Calculated properties

According to PET-OMAD-S (machine-learned potential), Cd6 S2 Se5 Zn1 (R3m, No. 160) has an E_f of -0.59 eV per atom.
At the r2SCAN+SOC level, F2 K3 N4 Rb1 (Cm, No. 8) shows a volume of 19.1 Å3/atom.
According to GLLB-SC, wurtzite cadmium(II) selenide (+2% biaxial strain in the (10-10) plane) has a calculated E_g (direct) of 1.254 eV. Experiment gives unstrained CdSe (P63mc) a band gap of 1.74 eV (300 K).
According to r2SCAN+D3(BJ), In3Ga3SSe5 (Cm) has an E_f of -0.67 eV per atom.
At the r2SCAN+rVV10 level, Se6 Ta1 Ti1 Zr1 (P3m1, No. 156) (+1.5% biaxial strain in the (0001) plane) shows a calculated bandgap energy of 0.00 eV.
According to vdW-DF3-opt1, LaInO3 (lanthanum indium oxide) (P63/mmc, No. 194) (-2% uniaxial strain along [11-20]) has a volume of 15.5 Å3/atom. When unstrained LaInO3 (Pnma) is measured, the volume is 13.97 Å³/atom (295 K, diffraction).
According to DFT (PBEsol), N3 O1 Zr4 (Cmmm, No. 65) has an E_f of -2.11 eV per atom.
According to PET-OMat-S (machine-learned potential), Ge2 S2 Se1 Sn1 (P3m1, No. 156) (remark: without LO-TO splitting) has a top zone-centre optical mode of 251 cm-1.